IrPdSi2 (P21/m), (010) surface, 5.3 Å film by mBEEF => density of states within about 0.2 eV of the Fermi level 0.351 states/eV per atom
CrRuFeGe (R3m), neutral Cr-on-Fe antisite, 32-atom cell by r2SCAN (remark: doubtful: the moment doesn't fit the electron count, so bands are partly filled on this k-mesh) => net spin moment of the cell 1.778 μB, largest spin moment on one atom 2.751 μB
In8PAs6Sb (Cm) by r2SCAN => lattice constant a 29.46 Å, lattice constant b 4.333 Å, lattice constant c 7.501 Å
Au4Cu5Zn (C2/m), (010) surface, 5.8 Å film by PBEsol => density of states within about 0.2 eV of the Fermi level 0.321 states/eV per atom
D019 Ti3Sn(10-10), 10.1 Å thick layer by PBEsol => surface energy 1.7 J/m2
α′-Ag3In (Pm-3m), Ge substituting for Ag, 1 in 24 by r2SCAN-L => density of states within about 0.4 eV of the Fermi level 0.324 states/eV per atom
hexagonal RbAmCO5 (P63/mmc), neutral missing O atom (3-fold site), 48 atoms/cell by r2SCAN (remark: doubtful) => density of states within about 0.4 eV of the Fermi level 0.332 states/eV per atom, spin polarisation near the Fermi level 100 %
rhombohedral RbAcIn2Br6 (R3), In-site Tl (site 1 of 2), sublattice concentration 1/6 by HSE06 (remark: doubtful: it includes the strain energy of another functional's geometry) => substitution energy -0.5 eV
tetragonal NiO (I4/mmm) by SCAN+rVV10 => volume 9 Å³/atom; vs measured: NiO (Fm-3m): volume 9.08 Å³/atom (diffraction)
AgCuIn2Te4 (I-42m), (100) surface, 12.6 Å film by HSE06 => ionization energy 5.7 eV
monoclinic ScNiAl4(110) (P21/m), 3.8 Å thick layer by BEEF-vdW (remark: doubtful) => density of states within about 0.2 eV of the Fermi level 0.683 states/eV per atom
orthorhombic ScTiN(100) (Pnma), 8.0 Å thick layer by HSE03 (remark: doubtful: it includes the strain energy of another functional's geometry) => surface energy 1.8 J/m2
WAlO4 (Pmmm) by PBEsol => density of states within about 0.4 eV of the Fermi level 0.203 states/eV per atom
monoclinic LuSbI6 (C2), atomically thin sheet, 2-layer by r2SCAN+D4 => cleavage energy 0.1 J/m2
YSc3In2N6 (P-3m1), neutral In vacancy, 36-atom cell by SCAN+rVV10 (remark: doubtful: the moment doesn't fit the electron count, so bands are partly filled on this k-mesh) => net spin moment of the cell 1.939 μB, largest spin moment on one atom 0.339 μB
rock-salt GaN (Fm-3m), Ga-site Al, 6.25% Al doping by HSE06 => lattice constant a 4.199 Å, mean distance from the doped site to its 6 nearest neighbours 2.064 Å, change in volume per atom -0.724 %
rhombohedral Au3ZnSn3(0001) (R-3), 11.5 Å thick layer by HSE06 => density of states within about 0.2 eV of the Fermi level 0.350 states/eV per atom
tetragonal BaPtPdIn2(100) (P4/nmm), 4.7 Å thick layer by WC (remark: doubtful) => density of states within about 0.2 eV of the Fermi level 0.458 states/eV per atom
monoclinic Mg2Pd3Zn4 (C2/m) by optB88-vdW => density of states within about 0.2 eV of the Fermi level 0.290 states/eV per atom
monoclinic CoPdAu2Sn4(010) (C2/m), 10.3 Å thick layer by PBEsol => surface energy 1.1 J/m2
BaRhCu2, thin (11-20)-oriented layer, ~8 Å thick, indexed on the ordered crystal's axes by r2SCAN => density of states within about 0.2 eV of the Fermi level 0.503 states/eV per atom
monoclinic Ga2Al2B3P7 (Cm), neutral Ga antisite on the Al site (site 1 of 2), 42-atom simulation cell, with respect to the elemental phases by LDA (remark: doubtful: it includes the strain energy of another functional's geometry) => defect formation energy 0.3 eV
tetragonal Zr2MnRh(110) (P4/mmm), 9.0 Å thick layer by HSE06 (remark: doubtful) => density of states within about 0.2 eV of the Fermi level 0.546 states/eV per atom
monoclinic Y6C2N (C2/m) by PET-MAD-S 1.6 (machine-learned potential) (remark: without LO-TO splitting) => top optical phonon 455 cm-1
ZrPt2Se5Te (Cm), sheet, 3 layers by rVV10 => hole mass (harmonic mean over directions) 1.444 m_e
MgTiZn2 (Fm-3m), (110) surface, 4.5 Å film by r2SCAN => mean distance to the nearest neighbour 2.669 Å, distance between the film's outermost nuclei 2.831 Å, shortest distance between two atoms 2.586 Å
monoclinic Y6C2PS3(010) (C2/m), 5.6 Å thick layer by r2SCAN => work function 2.6 eV
monoclinic Ti2TaW2Mo4(001) (C2/m), 20.1 Å thick layer by WC => work function 4.2 eV
tetragonal CaTaNO2 (I4/mcm), neutral Ca antisite on the Ta site, 40 atoms/cell by HSE06 => calculated widest gap near the Fermi level 2.683 eV, calculated gap between filled and empty levels 0.000 eV; vs measured: undoped CaTaNO2 (orthorhombic perovskite, Pnma): band gap 2.4 eV (powder, diffuse reflectance)
monoclinic KNaZnO2(010) (C2/c), 9.6 Å thick layer by SCAN+rVV10 => electron affinity 1.1 eV
Ca3PdGa3Ge2 (P-62m), (10-10) surface, 6.0 Å film by WC => work function 3.3 eV
orthorhombic Nd2Ni2Al (Immm) by BEEF-vdW => net moment 1.4 μB/atom